With OFR2, we obtain for chalcopyrite AgFeSe₂ in I-42d a lattice constant a of 5.829 Å and a lattice constant c of 10.859 Å.

Calculations on rock-salt RbCl with optB86b-vdW yield a longitudinal speed of sound of 3.19 km/s, a transverse speed of sound of 1.72 km/s and a Debye temperature of 163 K. Experiment gives it a longitudinal speed of sound of 3.074 km/s (rock salt, 298 K, Hill average of single-crystal elastic constants, ultrasonic pulse), a transverse speed of sound of 1.65 km/s (298 K) and a Debye temperature of 165 K (calorimetric, limit T to 0 K).

Calculations on ZnB₁₂O₁₄(OH)₁₀ in P2₁/c with hybrid DFT (HSE06) yield a calculated least direct gap of 7.89 eV.

Calculations on Ca₃Cr₂Si₃O₁₂ in Ia-3d with optB88-vdW yield a lattice constant a of 12.049 Å. Experiment gives it a = 11.97 Å (uvarovite).

Calculations on GaCl₃ in C2/m with HSE06+D3 yield a calculated least direct gap of 5.68 eV.

Calculations on trippkeite CuAs₂O₄ with DFT (r2SCAN) yield a bulk modulus of 35 GPa.

With DFT (PBEsol), we obtain for Pb₂V₂O₅(SeO₃)₂ in P-1 a formation energy of -1.6 eV per atom.

With B3LYP, we obtain for TbPO4 in I41/amd (remark: of the electrons alone, at long wavelengths) a refractive index of 1.73 and a birefringence of 0.102. When TbPO4 (I41/amd) is measured, the refractive index is 1.866 (at 589 nm, along c).

With BLYP, we obtain for CsCl-type PdAl a volume of 15 Å³ per atom.

With LAK, we obtain for Ta₂AlC MAX phase a volume of 15 Å³ per atom.

Calculations on MnPS₃ in C2/m with rVV10 yield a spin moment of Mn of 4.15 μB. Experimentally, it has an ordered moment of 4.43 μB (monoclinic layered, antiferromagnetic, for Mn, neutron powder diffraction).

Calculations on beta-K₃AlF₆ in I4/m with vdW-DF-cx yield a formation energy of -3.3 eV per atom. Experiment gives K3AlF6 (tetragonal, I41/a) a formation enthalpy of -3.4475 eV/atom (298 K).

Calculations on tetragonal scheelite BiVO₄ with r2SCAN+D3 (remark: of the electrons alone, at long wavelengths) yield a refractive index of 2.55 and a birefringence of 0.203. In the lab, BiVO4 (phase not stated) shows a refractive index of 2.45 (single crystal, at 670 nm, mean refractive index).

Calculations on Bi3O4Cl in C2/c with DFT (PBE) yield a lattice constant a of 19.749 Å, a lattice constant b of 5.798 Å, a lattice constant c of 5.823 Å and a cell angle β of 107.10 degrees.

Calculations on green phase BaTm₂CuO₅ with HSE06+D3 (remark: 4f levels left out) yield a calculated band gap of 3.8 eV.

With DD-RSH-CAM with spin-orbit coupling, we obtain for cotunnite (PbCl₂) in Pnma (on the r2SCAN+rVV10 structure) a calculated band gap of 4.9 eV. When it is measured, the band gap is 4.88 eV (orthorhombic, 298 K).

Calculations on o-Fe₇C₃ in Pnma with vdW-DF2 yield a lattice constant a of 4.647 Å, a lattice constant b of 7.011 Å and a lattice constant c of 11.978 Å. Experiment gives it a = 4.537, b = 6.892, c = 11.913 Å (diffraction, on the paper's own axes).

With PBE0, we obtain for α-Sb₅O₇I a volume of 21 Å³ per atom. In experiments on Sb5O7I (P21/c), the volume is 19.20 Å³/atom (diffraction).

With revTPSS, we obtain for C15 NbCr₂ a net magnetic moment of 0.0 μB per atom.

Calculations on Cs2CrO4 in Pnma with DFT (PBEsol) yield a lattice constant b of 6.218 Å and a lattice constant c of 11.121 Å. Experiment gives it a = 8.363, b = 6.226, c = 11.135 Å (diffraction, on the paper's own axes).

Calculations on ZrCl₄ in P2/c with BEEF-vdW yield a formation energy of -2.0 eV per atom. Experimentally, it has a formation enthalpy of -980.5 kJ/mol (single crystal, 298 K).

Calculations on K₆Yb₃P₅S₂₀ in C2/c with RPBE yield a formation energy of -0.9 eV per atom.

Calculations on monoclinic TlGaSe2 in C2/c with BLYP (remark: it relaxed far from the starting structure) yield a volume of 33 Å³ per atom. Experimentally, TlGaSe2 (C2/c) has a volume of 28.00 Å³/atom (diffraction).

Calculations on CaZnOS in P6₃mc (on the r2SCAN structure) with evGW0 yield a calculated least direct gap of 4.80 eV. As measured, it has a band gap of 3.7 eV (experimental value quoted from Sambrook et al. 2007).